Simulation summary

formula & symmetry & case & measured & theory & calculated band gap [eV] \\
\hline
GeSSe & P2/m, no. 10 & sheet, 1-layer slab & - & DFT (r2SCAN) & 0.2 \\
magnesium cadmium sulfide MgCdS2 & P4/mmm, no. 123 & (1 1 0) surface, slab thickness = 10.6 Å & - & DFT-PBEsol & 0.4 \\
W4Mo & Fmmm & (010) surface, 8.9 Å film & - & DFT (r2SCAN) & 0.0 \\
zirconium oxide ZrO2 & - & (100) film, about 9 Å thick, with titanium in place of the outermost zirconium & - & BLYP & 1.7 \\
SbGaSe2S & Pm, no. 6 & - & - & DFT (LDA) & 0.5 \\
Mg(3 1 1) surface & Fm-3m, no. 225 & slab thickness = 9.5 Å & bulk Mg (phase not stated): band gap = 0 eV (a metal, no gap) & PBEsol+D3(BJ) & 0.0 \\
SnSi2Ge3 & I-4m2 & - & - & HSEsol & 0.7 \\
defect stannite ZnIn2Se4(1 0 1) surface & - & slab thickness = 15.3 Å & ZnIn2Se4 (I-42m): band gap = 1.82 eV (film, 293 K, optical absorption) & HSE06@PBE & 1.8 \\